Computed values

r²SCAN gives tetragonal Fe₃Co₂ [I4/mmm] an E_f of -0.2 eV atom⁻¹. r²SCAN+rVV10 predicts that tetragonal Mg₃Sb₂ [I4̄2d] (spin-restricted) has an E_f of -0.5 eV atom⁻¹. In experiments on Mg3Sb2 (P-3m1), the formation enthalpy is -68 kcal/mol. r²SCAN gives Sc2CrMoN5 [P3m1] an E_f of -1.2 eV atom⁻¹. r²SCAN predicts that orthorhombic Sc₂ZrO [Cmmm] has an E_f of -1.6 eV atom⁻¹. r²SCAN gives tetragonal BaV₂Sb₂ [I4/mmm] an E_f of -0.5 eV atom⁻¹. r²SCAN gives monoclinic Ca₂Cu₂Te₃ [C2/m] (spin-restricted) an E_f of -1.1 eV atom⁻¹. r²SCAN predicts that Zn2HfO4 [Pc] has an E_f of -2.5 eV atom⁻¹. r²SCAN gives orthorhombic LuB₃O₆ [Pca2₁] (spin-restricted) an E_f of -2.9 eV atom⁻¹. r²SCAN+rVV10 predicts that rhombohedral MgSb₄Te₄ [R3m] has an E_f of -0.2 eV atom⁻¹. r²SCAN+rVV10 predicts that triclinic Mg₂WSe₅ [P1] has an E_f of -0.9 eV atom⁻¹. r²SCAN+rVV10 predicts that beta-AgIO₃ has an E_f of -0.4 eV atom⁻¹. In experiments on AgIO3 (Pca21), the formation enthalpy is -171 kJ/mol (at 298 K, from a thermochemical table). r²SCAN+rVV10 predicts that Sr5As2S2 [P21/c] has an E_f of -1.8 eV atom⁻¹. r²SCAN+U gives tetragonal Cu₂O(SO₄) [P4₃2₁2] an E_f of -1.2 eV atom⁻¹. Experimentally, Cu2O(SO4) (C2/m) has a formation enthalpy of -223.8 kcal/mol, or -1.213 eV/atom (single crystal, 298 K). r²SCAN+rVV10 predicts that monoclinic LaBiPdS₅ [P2₁] has an E_f of -1.0 eV atom⁻¹. r²SCAN gives monoclinic Ga₂WN₄ [Cc] an E_f of -0.4 eV atom⁻¹. r²SCAN+rVV10 predicts that rhombohedral Sr₂SnWO₆ [R3̄] has an E_f of -2.7 eV atom⁻¹.